Al2CoCu [I4/mmm, tetragonal], +2% strain applied along the [110] axis; WC; density of states within about 0.2 eV of the Fermi energy: 0.483 states/eV per atom
FeMnNi4Pt4 [P4mm, tetragonal]; r²SCAN (remark: not the ground state); magnetic moment per atom: 1.19 μ_B/atom
BaCuO2 [Cmmm, orthorhombic], +1.6% strain applied along the [010] axis; GGA-PBEsol; mean atomic volume: 15.0 A^3/atom
2H β-GaSe, +0.5% strain applied along the [0001] axis; SevenNet-0+D3(BJ) (machine-learned potential); mean atomic volume: 24.9 A^3/atom [measured: unstrained GaSe (P63/mmc): volume 24.24 Å³/atom (diffraction)]
AlCuW [Imma, orthorhombic]; EAM (force field); bulk modulus: 171 GPa
InGa6N4As3 [R3m], +1% biaxial strain in the (0001) plane; HSE12s; density of states within about 0.4 eV of the Fermi energy: 0.068 states/eV per atom; energy relative to the unstrained structure: 2.271 meV per atom; ⟨σ∥⟩ (tension positive): 2.211 GPa
CaCl6NaSb [P312, trigonal]; HSE06; mean atomic volume: 28.8 A^3/atom
Al4GeRu6Si [C2/m, monoclinic]; r²SCAN; unit cell dimension a: 8.409 Å; cell parameter along the b axis: 5.940 Å; length of lattice vector c: 6.634 Å; density: 8.615 g cm⁻³; mean NN distance: 2.540 Å; β (conventional cell): 108.5 °
CCl3F3Ge [C2/m, monoclinic]; GW (G0W0 from r2SCAN); calculated energy band gap: 8.74 eV
AgCr2Se4 [Fd-3m, cubic], FM configuration; AM05; mean atomic volume: 20.8 A^3/atom
CaIn2SnO6 [R-3]; GGA-PBEsol; εs: 9.9
Ba2SrFeO6 [Fm-3m]; GGA-PBEsol; calculated energy band gap: 0.00 eV
In2N5Sc3 [Immm, orthorhombic]; BLYP; hole effective mass mh* harmonically averaged over directions: 0.560 mₑ
Al5As4Ga3P4 [P1, triclinic], -1.5% strain applied along the [100] axis; GFN1-xTB (tight binding); energy relative to the unstrained structure: 1.086 meV per atom; uniaxial tensile stress (negative in compression): -1.299 GPa
Ni3RuV2 [P4/mmm, tetragonal]; PET-OMat-S (machine-learned potential); lowest zone-center optical phonon frequency (negative if imaginary): 97.95 cm-1
θ-Ni2Si [P63/mmc]; GGA-PBEsol; mean atomic volume: 10.6 A^3/atom [measured: volume 10.22 Å³/atom (diffraction)]